C40 CrSi2 in P6222 | BLYP | lattice parameter a: 4.483 Å | c: 6.433 Å [experiment: a = 4.42, c = 6.35 Å (C40)]
C14 HfAl2 | MACE-MPA-0 (a learned potential that was trained on PBE), at its own relaxed structure and not DFT's | formation energy per atom: -0.45 eV atom⁻¹
fluorite calcium difluoride | r²SCANh | static dielectric constant ε0: 7.0 [experiment: static permittivity 6.81 (cubic, single crystal, 300 K)]
CaTaO2N in Pmc21 | HSE06+D3 | formation energy per atom: -2.56 eV atom⁻¹
A15 V3Sn in Pm-3n | RPBE | m_spin(V): 0.00 μ_B
hexagonal Ti3SiC2 (titanium silicocarbide) in No. 194 | PBE0 | cell volume per atom: 11.8 Å³/atom [experiment: volume 12.06 Å³/atom (diffraction)]
PdSe in P42/mbc | HSE06 | formation energy per atom: -0.50 eV atom⁻¹
langbeinite-type dithallium dicadmium sulfate | B3LYP | lattice parameter a: 10.630 Å [experiment: a = 10.385 Å (langbeinite)]